[HSE03] HfTiO4 [I-4m2], (100) surface, 3.9 Å film: valence band maximum below the vacuum level = 8.1 eV
[PET-OMAD-S (machine-learned potential)] rhombohedral ordered Cd0.5Hg0.5Se0.5Te0.5 [R3m], Al_Cd defect, 1 out of 7: energy of substitution = -0.4 eV
[GGA-PBEsol] hexagonal ClTeY(11-20) surface [P6_3mc], 4.2 Å thick layer: calculated E_g = 1.9 eV
[GGA-PBE] orthorhombic B2CoFeNi2(110) surface [Fmm2], 3.6 Å thick layer: calculated E_g = 0.0 eV
[GGA-PBE] AlN(11-20) surface, 4.7 Å thick layer: conduction band minimum below the vacuum level = 3.3 eV; vs measured: AlN (wurtzite, P63mc): electron affinity 1.9 eV (298 K)
[PET-OMat-S (machine-learned potential)] orthorhombic Al6Co2Cu3Rh [Cmmm]: ΔE_f = -0.5 eV/atom
[HSE06@PBE] trigonal BeO2Zn [P3m1]: calculated largest energy gap near the Fermi level = 3.974 eV, calculated gap between the highest occupied and lowest unoccupied levels = 3.974 eV
[vdW-DF-cx] Sc2Te3 [R-3m], sheet, 2 layers: harmonic mean of the directional hole effective masses = 0.163 m₀
[PET-OMAD-S (machine-learned potential)] Li2Au5 [C2/m], (100) surface, 9.4 Å film: surface energy per unit area = 0.8 J/m^2
[GGA-PBE] orthorhombic Ag2Na2OTe(100) surface [Cmm2], 8.2 Å thick layer: conduction band minimum below the vacuum level = 2.2 eV
[PBE+D3(BJ)] AlSb [F-43m]: harmonic mean of the directional hole effective masses = 0.180 m₀; vs measured: hole mass 0.4 m_e (zincblende, 300 K)
[GGA-PBE] orthorhombic ordered In0.5Ga0.5As0.5Sb0.5(100) surface [Pmm2], 15.3 Å thick layer: avg. NN distance r_NN = 2.631 angstrom, distance between the top and bottom atomic planes of the slab = 14.18 angstrom, shortest nearest-neighbor distance = 2.469 angstrom
[PET-OMat-S (machine-learned potential)] HfTa2C3 [Immm], B substituting for C (site 1 of 2), under -1.5% of biaxial strain in the (001) plane ({110} on the underlying cubic axes), 1 in 15: energy of substitution = 0.5 eV
[GGA-PBEsol] rhombohedral C3Hf4N(11-20) surface [R-3m], 4.9 Å thick layer: avg. NN distance r_NN = 2.229 angstrom, distance between the top and bottom atomic planes of the slab = 3.233 angstrom, shortest nearest-neighbor distance = 2.203 angstrom
[GGA-PBEsol] W2MoSi6 [Fmmm] (remark: without LO-TO splitting): highest Γ-point phonon frequency = 445 cm-1
[AM05] Cr2S3 [R-3]: largest local spin magnetic moment μ_spin = 2.410 μ_B; vs measured: ordered moment 1.36 μB (β, for Cr, 4.2 K, Cr II site)
[r²SCAN] tetragonal LaNi2Si2 [I4/mmm]: calculated E_g = 0.0 eV
[HSE] rhombohedral ordered Sr0.5Ca0.5S0.5Te0.5(11-20) surface [R3m], 11.0 Å thick layer: valence band maximum below the vacuum level = 4.7 eV
[DFT-LDA] cubic CaF2 [Fm-3m]: unit-cell parameter a = 5.325 angstrom, density = 3.434 g/cc, avg. NN distance r_NN = 2.306 angstrom, shortest nearest-neighbor distance = 2.306 angstrom; vs measured: a = 5.46 Å (host lattice for dilute Eu2+ doping), density 3.181 g/cm³ (fluorite, 293 K, X-ray density)
[GGA-PBE] trigonal N3Sc2V(10-10) surface [P-3m1], 5.3 Å thick layer: density of states within about 0.2 eV of the Fermi energy = 0.587 states/eV per atom
[DFT-LDA] C54 TiGe2 [Fddd], (100) surface, 3.7 Å film: workfunction = 4.3 eV
[HSE] monoclinic MgC4H4O4 [C2], neutral Vac_O defect (site 1 of 2), supercell size: 26 atoms: calculated largest energy gap near the Fermi level = 4.115 eV, calculated gap between the highest occupied and lowest unoccupied levels = 4.115 eV
[r²SCAN+D3(BJ)] gamma-InSe [R3m], sheet, 3 layers: conduction band minimum below the vacuum level = 4.6 eV; vs measured: InSe (layered, R3m): electron affinity 4.45 eV (few layers)
[PBE+D3(BJ)] monoclinic MoSeTe [Pm]: unit-cell parameter a = 6.192 angstrom, lattice constant b = 3.335 angstrom, cell parameter along the c axis = 13.20 angstrom, density = 7.443 g/cc, avg. NN distance r_NN = 2.603 angstrom, angle between the a and c axes of the conventional cell = 97.91 deg
[GGA-PBE] orthorhombic BiInNi6SbSn [Pmm2]: ΔE_f = 0.1 eV/atom
[DFT-LDA] γ′-AlCu3(001) surface, 4.6 Å thick layer (remark: doubtful: it includes the strain energy of another functional's geometry): surface energy per unit area = 1.9 J/m^2
[DFT-LDA] monoclinic ordered Hf0.5Zr0.5In(010) surface [P2_1/m], 6.1 Å thick layer: density of states within about 0.2 eV of the Fermi energy = 0.984 states/eV per atom
[rev-vdW-DF2] 4Hc-Se2Ta: calculated E_g = 0.0 eV; vs measured: Se2Ta (2H, P63/mmc): band gap 0 eV (a metal, no gap)
[revTPSS] monoclinic MgO6Sn5 [Pm], ultrathin sheet, 1L nanosheet: average electron effective mass = 0.90 m₀
[MACE-MPA-0 (machine-learned potential)] Ga2O3 [R-3]: mean atomic volume = 10 Å3/atom; vs measured: Ga2O3 (C2/m): volume 10.44 Å³/atom (273 K, diffraction)
[GGA-PBE] tetragonal CoGa8Y2 [P4/mmm], neutral Vac_Ga defect (site 2 of 3), supercell size: 33 atoms: average displacement of first-nearest-neighbor atoms away from the defect site = -0.031 angstrom, maximum change in position of a host atom = 0.143 angstrom
[revPBE] shandite-type Co3S2Sn2: density of states within about 0.4 eV of the Fermi energy = 0.521 states/eV per atom, spin polarization near the Fermi level = 20.94 %, largest local spin magnetic moment μ_spin = 0.333 μ_B; vs measured: ordered moment 0.32 μB (rhombohedral shandite-type, kagome Co layers, single crystal, for Co, 2 K, bulk magnetization)